Simulation summary

HSE06 predicts that a (010)-oriented surface of Sc4AuSe3 [P2/c] (7.7 Å slab) has an average DOS within approximately ±0.2 eV of the Fermi level of 0.696 states/eV per atom.
PBEsol predicts that an iron-on-niobium substitution (Fe_Nb) in NbCo2 [Fd-3m] (1 out of 8) has a lattice parameter a of 6.615 Å, an average bond length at the dopant site (16 nearest neighbors) of 2.729 Å and a change in cell volume per atom of -1.353 %.
PBEsol predicts that Hf2CSn [R-3m] has an average DOS within approximately ±0.4 eV of the Fermi level of 0.461 states/eV per atom.
r2SCAN predicts that Ru substituting for Fe in Nb2FeGa3 [P63/mmc] (1 in 6) has an average DOS within approximately ±0.4 eV of the Fermi level of 0.462 states/eV per atom, a spin polarization near E_F of -16.41 %, a M_tot per cell of 10.65 μB and a highest spin magnetic moment among all atomic sites of 2.086 μB.
PBEsol gives La3PdZn [C2/m] a Θ_D (elastic) of 155.7 K.
PET-OMat-S (machine-learned potential) gives a neutral Ge vacancy in UGeO4 [I41/a] (24-atom cell, from the pure elements) a defect formation enthalpy ΔH_f of -0.12 eV.
r2SCAN predicts that a (110)-oriented surface of Sc2CrF8 [C2/m] (15.3 Å slab) has an EA of 4.39 eV.
rev-vdW-DF2 gives OsHBr6 [C2/m] a net spin moment of 0.32 μB per atom.
HSE06 predicts that a niobium-on-tantalum substitution (Nb_Ta) in tantalum dioxide [I41/a] (1 out of 8) has a calculated widest band gap in the vicinity of the Fermi level of 2.083 eV and a calculated occupied-unoccupied gap of 0.891 eV. Experiment gives TaO2 (P42/mnm) a band gap of 0.3 eV (film, spectroscopic ellipsometry).
LDA gives a niobium-on-zirconium substitution (Nb_Zr) in hexagonal zirconium monophosphide (1 out of 16) (remark: doubtful: it includes the strain energy of another functional's geometry) a substitution energy E_sub of 1.28 eV.
v2-sregTM predicts that Cr2Rh3Zn [P4/mmm] has an average DOS within approximately ±0.2 eV of the Fermi level of 0.766 states/eV per atom, a spin polarization near E_F of 74.18 % and a highest spin magnetic moment among all atomic sites of 2.371 μB.
EAM (force field) predicts that a (001)-oriented surface of NiCu [I41/amd] (5.2 Å slab) has a surface energy per unit area of 2.71 J m⁻².
SevenNet-0 (machine-learned potential) predicts that MgZnGa2Al2O8 [Imm2] has a ΔE_f of -2.41 eV/atom.
r2SCAN predicts that the neutral gallium vacancy (V_Ga) in ScTi2Ga4 [I4/mmm] (28-atom host supercell) has an average outward displacement of the defect's nearest neighbors of -0.045 Å and a maximum atomic displacement in the host lattice of 0.087 Å.
HSE06 gives an iron-on-silicon substitution (Fe_Si) (9-fold site) in diplatinum silicide [P31m] (1 out of 9) a substitution energy E_sub of 1.96 eV.
LDA predicts that an isolated sheet of germanium monoxide [Imm2] (4L) has a calculated minimum direct band gap of 2.512 eV.
PBEsol predicts that Mg2Ta2O7 [P-1] has an incompressibility of 112 GPa.
LDA gives a (100)-oriented surface of Zr2Co2Al [Immm] (6.0 Å slab) (remark: doubtful: it includes the strain energy of another functional's geometry) a surface energy per unit area of 2.26 J m⁻².
PBEsol predicts that the (100) surface of BaRu2Ge2 [Fddd] (9.5 Å film) has an average DOS within approximately ±0.2 eV of the Fermi level of 0.819 states/eV per atom.
PET-OMat-S (machine-learned potential) gives TiAlN2 [P3m1] a cell volume per atom of 11.5 Å^3/atom.
PBEsol predicts that Ta3Mo2 [I4/mmm] has an average DOS within approximately ±0.4 eV of the Fermi level of 0.881 states/eV per atom.
PBEsol predicts that a (101)-oriented film of Y3Rh2Sn (around 10 Å in thickness, indices relative to the ordered structure's axes) has an average DOS within approximately ±0.2 eV of the Fermi level of 0.634 states/eV per atom.
r²SCAN+D3(BJ)-ATM+SOC predicts that a potassium-on-lanthanum substitution (K_La) (next to 3 As and 3 Se) in La8As4PSe3 [R-3m] (1 out of 16) has an average DOS within approximately ±0.4 eV of the Fermi level of 0.282 states/eV per atom.
PBEsol predicts that a tin-on-germanium substitution (Sn_Ge) in MgAg2GeS4 [Pmn21] (1 out of 4) has a calculated widest band gap in the vicinity of the Fermi level of 0.840 eV and a calculated occupied-unoccupied gap of 0.840 eV.